Computed values

With GGA-PBEsol, we obtain for Hg substituting for Al (site 1 of 6) in Pt3NiAl6 (P3m1) (16.7% Hg) a DOS near E$_F$ (about ±0.4 eV) of 0.289 states/eV per atom.

As measured, CaTiO3 (Pnma) has a volume of 11.18 Å³/atom (diffraction). Calculations on calcium titanium oxide (R$\bar{3}$) with r2SCAN+rVV10 yield an atomic volume of 12.1 Å^3/atom.

In the lab, bulk Mg2Ge (Fm-3m) shows a smallest direct gap of 1.64 eV. With rSCAN, we obtain for a (1 1 1)-oriented surface of antifluorite dimagnesium germanide (14.8 Å thick film) a calculated smallest direct gap of 1.226 eV.

With GGA-PBEsol, we obtain for substitutional oxygen on the boron site in Nb$_3$B$_2$ (niobium boride) (P4/mbm) (on 1 of 12 sublattice sites) a DOS near E$_F$ (about ±0.4 eV) of 0.345 states/eV per atom.